DFT results

According to r2SCAN, Ni2AgCu2Al5 (space group C2/m) (ε_biax = +1.2% in the (010) plane) has a V/N of 14.2 Å³/atom.
According to PBEsol, chalcopyrite CuBS2 has a V/N of 13.8 Å³/atom.
At the MACE-MPA-0 (machine-learned potential) level, Ta4CoCu3Al4 (space group Amm2) (under 20 GPa pressure) shows a V/N of 13.2 Å³/atom.
At the HISS level, Ti2CoPd2Si4 (space group P-3m1) (ε_[11-20] = +0.8%, uniaxial) shows a V/N of 15.1 Å³/atom.
According to HSE06+D3, alpha-CO (under 0.5 GPa pressure) has a V/N of 19.9 Å³/atom.
At the PBEsol level, Y5LiIn4 (space group P4/mmm) shows a V/N of 25.1 Å³/atom.
According to MACE-MPA-0 (machine-learned potential), SrAl2ZrO6 (space group R32) has a V/N of 10.5 Å³/atom.
At the PBEsol level, Rh2CuAl4 (space group R-3m) shows a V/N of 14.3 Å³/atom.
At the PET-OMat-S (machine-learned potential) level, Mo2CoPtAl8 (space group R3) (-1.5% biaxial strain in the (10-10) plane) shows a V/N of 14.6 Å³/atom.
According to PET-MAD-S 1.6 (machine-learned potential), ZnTiCl6 (space group Fm-3m) has a V/N of 27.3 Å³/atom.
When unstrained Li2SrNb2O7 (I4/mmm) is measured, the volume is 11.76 Å³/atom (diffraction). At the PBEsol level, Li2SrNb2O7 (space group I4/mmm) (-0.5% biaxial strain in the (001) plane) shows a V/N of 11.6 Å³/atom.
At the PBEsol level, Sn4Si9C (space group Cm) (ε_[001] = -0.8%, uniaxial) shows a V/N of 21.3 Å³/atom.
At the r2SCAN level, InB3PBi3 (space group Pmm2) shows a V/N of 21.3 Å³/atom.
According to PBEsol, Mg2C3 (space group Pnnm) (-2% biaxial strain in the (001) plane) has a V/N of 12.2 Å³/atom.
In the lab, unstrained LaInO3 (Pnma) shows a volume of 13.97 Å³/atom (295 K, diffraction). According to PET-OMAD-S (machine-learned potential), orthorhombic LaInO3 (space group Pnma) (+2.4% biaxial strain in the (001) plane) has a V/N of 14.5 Å³/atom.
According to HSE06+D3, C7H8S (space group P21) (under 4 GPa pressure) has a V/N of 8.5 Å³/atom.